Within r2SCAN meta-GGA, Sn4P5N3 (No. 146) is found to have an enthalpy of formation of 0.19 eV per atom.
Ca3Zn3BiSb2H3 (No. 146) was studied in r2SCAN meta-GGA, where its lowest zone-center optical phonon frequency (negative if imaginary) equals 57.97 cm⁻¹, its ε_∞ (isotropic average) equals 11.13 and its long-wavelength refractive index n_∞ averaged over polarisation directions equals 3.336.
CsLuSeTe (R3m) was studied in LDA (VWN), where its computed band gap equals 1.33 eV.
TiTe2 (titanium ditelluride) (No. 194) was studied in vdW-DF2, where its density of states within about 0.2 eV of the Fermi energy equals 0.952 states/eV per atom.
ordered Mg0.2Cd0.8Te (No. 119) (-3% biaxial strain parallel to (001), zero out-of-plane strain) was studied in AM05, where its strain energy E_s equals 17.30 meV per atom and its average in-plane stress (tensile positive) equals -2.822 GPa.
Within GGA-PBEsol, CoCrO3 (No. 148) is found to have a volume of 8.9 Å³ per atom.
rhombohedral BiAlO3 (No. 161) (+2.4% biaxial strain parallel to (11-20), zero out-of-plane strain) was studied in DD-RSH-CAM, where its computed band gap equals 5.15 eV.
Within r²SCAN+D3(BJ), KBrF2 (No. 194) is found to have a volume of 23.4 Å³ per atom.
Within GGA-PBEsol, Rh2Ge (No. 189) (remark: without LO-TO splitting) is found to have a maximum zone-center phonon frequency (no LO-TO splitting) of 295 cm⁻¹.
Y2SeS2 (No. 15) was studied in GGA-PBEsol, where its transverse wave speed c_T in a polycrystalline solid equals 2.744 km/s and its Debye temperature derived from elastic moduli equals 305.6 K.
Within DFT-LDA, Rb2KTcO4 (No. 82) (at 7.5 GPa) is found to have a volume of 16.0 Å³ per atom.
CaMgBiI (No. 166) was studied in PET-MAD-S 1.6+D3(BJ) (machine-learned potential), where its enthalpy of formation equals -1.22 eV per atom.
Ni4AuGa3 (No. 123) was studied in r²SCAN+rVV10, where its enthalpy of formation equals -0.29 eV per atom.
Within HSE06 hybrid DFT, V5Ge (No. 65) is found to have a volume of 13.1 Å³ per atom.
Within r2SCAN meta-GGA, FrCsAt2 (No. 123) (-0.8% equibiaxial strain in (001)) is found to have a strain energy E_s of 0.519 meV per atom and an average in-plane stress (tensile positive) of -0.195 GPa.
Within r2SCAN meta-GGA, CaNi3B (No. 99) (at the lattice parameters of CaPt3B) (remark: doubtful: a control may not isolate what it is meant to, or may not be quite as described; without LO-TO splitting) is found to have a maximum zone-center phonon frequency (no LO-TO splitting) of 436 cm⁻¹.
MgVI4 (No. 166) was studied in r²SCAN+D3(BJ), where its lowest zone-center optical phonon frequency (negative if imaginary) equals 17.28 cm⁻¹.
Within rSCAN, BaAgP (P-6m2) (-4.5% uniaxial strain along [0001]) is found to have a computed band gap of 0.27 eV.
Within MEAM (force field), TiAl3-type VPd3 (-2% equibiaxial strain in (001)) is found to have a volume of 14.4 Å³ per atom. In experiments on unstrained VPd3 (I4/mmm), the volume is 14.34 Å³/atom (diffraction).
Within PBE0, Sr3VPO8 (No. 160) (at 10 GPa) is found to have a volume of 12.3 Å³ per atom.
ordered Ba0.5Ca0.5AuAs0.75P0.25 (No. 8) was studied in GGA-PBEsol, where its transverse wave speed c_T in a polycrystalline solid equals 2.084 km/s and its Debye temperature derived from elastic moduli equals 240.8 K.
Ag2HgPbSe2Te2 (Fmm2) was studied in PET-OMAD-S (machine-learned potential), where its bulk modulus equals 43 GPa.
ScIr2In (No. 225) was studied in GGA-PBEsol, where its Debye temperature derived from elastic moduli equals 297.4 K.
Within PET-OMat-S (machine-learned potential), ZrTi5W2Zn4 (I4/mmm) is found to have a bulk modulus of 120 GPa.
Within r²SCAN+D3(BJ), Ba2SrLu4O9 (No. 146) is found to have a computed band gap of 4.02 eV.
ordered In2S2Te0.5Se0.5 (No. 44) was studied in HSE06 hybrid DFT, where its computed band gap equals 2.45 eV.
Within HISS, MgBeHg2S4 (No. 121) is found to have a bulk modulus of 72 GPa.
Within PET-OMAD-S (machine-learned potential), ordered InAs0.4Sb0.6 (No. 44) (remark: without LO-TO splitting) is found to have a maximum zone-center phonon frequency (no LO-TO splitting) of 210 cm⁻¹.
Within TPSSh, HfAuIn (No. 216) is found to have a computed band gap of 0.61 eV.
Pd4Ge (No. 10) was studied in GGA-PBEsol, where its volume equals 15.5 Å³ per atom.
ordered Ge0.6Si0.4 (No. 166) (+4.5% equibiaxial strain in (0001)) was studied in DFT-LDA, where its volume equals 22.4 Å³ per atom.
Within GGA-PBEsol, MgRh2NiC (No. 123) (-0.8% equibiaxial strain in (110)) is found to have a lowest zone-center optical phonon frequency (negative if imaginary) of 106.6 cm⁻¹.